Simulation summary

According to DFT (LDA), Lu2Zn17 (space group R-3m) (+2.4% equibiaxial strain in (0001)) has an electronic DOS in a window of about ±0.4 eV centered on the Fermi energy of 0.242 states/eV per atom. At the r²SCAN+D3(BJ) level, HgBr (space group I4/mmm) (+0.8% uniaxial strain along [100]) shows an E(ε) − E(0) of 0.008 meV/atom and a uniaxial stress σ (positive in tension) of 0.018 GPa. When CrSe2 (1H (trigonal prismatic) monolayer, P63/mmc) is measured, the band gap is 0.75 eV (monolayer, film, nanostructure, scanning tunneling spectroscopy). According to HSEsol, CrSe2 (space group P-3m1) (+3% uniaxial strain along [11-20]) has a calculated energy gap of 0.0 eV. When Ag (Fm-3m) at ambient pressure is measured, the volume is 17.05 Å³/atom (293 K, diffraction). At the PET-MAD-S 1.6 (machine-learned potential) level, Ag (space group Fm-3m) (at 6 GPa) shows an average volume per atom of 16 A^3/atom. According to DFT (r2SCAN), fcc Ir (space group Fm-3m) has an electronic DOS in a window of about ±0.2 eV centered on the Fermi energy of 0.881 states/eV per atom and an average band velocity magnitude at E_F of 8.142 10⁵ m/s. At the DFT (r2SCAN) level, Mg2TeS (space group Cm) (remark: doubtful) shows a b of 12.82 Å. At the DFT-PBE level, BeY3PS4 (space group P-43m) (lattice parameters set to BeSc3PS4 values) (remark: without LO-TO splitting) shows an ω_max(Γ) of 711 1/cm. According to hybrid DFT (HSE06), BaScGeH (space group P-6m2) (remark: doubtful: the gap is so narrow that the bands may be crossed or inverted) has a calculated lowest direct bandgap of 0.706 eV.